Simulation summary

crystal	space group	system	theory	remark	result	measured
YCuMnGe2	I-4m2	-0.75% axial strain in the [110] direction	HSE06	-	calculated VBM–CBM gap 0.00 eV	-
CuCl3	C2/m	-3.6% axial strain in the [001] direction	PBEsol+D3(BJ)	-	net magnetization 0.00 μB per atom	-
dizirconium silicide (Zr2Si)	I4/mcm	+1.6% (001) biaxial strain	mBEEF	-	V/N 19.6 A^3/atom	unstrained Zr2Si (I4/mcm): volume = 19.29 Å³/atom (diffraction)
β-cristobalite SiO2	I-42d	+3% uniaxial strain along [100], other dimensions held	RS-DDH	-	calculated VBM–CBM gap 10.05 eV	unstrained SiO2 (quartz, P3121): band gap = 9.0 eV (approximate)
Ta5V	P4/mmm	+3% axial strain in the [110] direction	LDA	-	V/N 16.7 A^3/atom	-
CuAuCdGeS3Te	P1	-	HSE06	-	maximum distance from Cu to its first-shell neighbors 2.629 Å	-
ordered In0.2Al0.8N	I-4	-	PET-OMAD-S (machine-learned potential)	-	E_form -1.16 eV per atom	-
Ta5In3	Cmmm	-	PET-OMat-S (machine-learned potential)	-	V/N 19.3 A^3/atom	-
Bi2Te2O7	C2/m	+1% uniaxial strain along [100]	PBEsol	without LO-TO splitting	highest phonon wavenumber at q = 0 (without LO–TO splitting) 673 cm-1	-
PbIrF6	R-3	-	PBEsol	-	bulk modulus K 12 GPa	-
RbKZnSn	P21/m	+2.4% (001) biaxial strain	CHGNet 0.3.0+D3(BJ) (machine-learned potential)	doubtful: it relaxed to a cell whose proportions differ from the given one's by over 8%	energy relative to the unstrained structure 0.774 meV/atom; average in-plane stress (tensile positive) 0.125 GPa	-
Pd2GaSi	P4/mmm	-	HSE06	doubtful: it includes the strain energy of another functional's geometry	E_form -0.57 eV per atom	-
Sc2SbSe	R-3m	-	PBEsol	-	density of states within about 0.2 eV of the Fermi energy 0.480 states/eV per atom; mean magnitude of the group velocity on the Fermi surface 4.854 10⁵ m/s	-
potassium hexafluoroarsenate(V) (KAsF6)	R-3	+1.5% axial strain in the [0001] direction	PBEsol	-	total (electronic + ionic) dielectric constant 7.4	-
MgMoO4	Cmcm	-	PET-OMAD-S (machine-learned potential)	-	G_H 39.71 GPa; Hill-averaged Young's modulus 97.06 GPa; Hill-averaged Poisson ratio 0.222; v_L (polycrystal) 5.348 km/s; S-wave velocity of the polycrystalline material 3.196 km/s; θ_D^el 446.5 K	-
carborundum (SiC)	Imm2	+1.6% (100) biaxial strain	GW (G0W0@r2SCAN)	-	calculated direct band gap 2.510 eV	unstrained SiC (cubic, F-43m): smallest direct gap = 6.0 eV (300 K)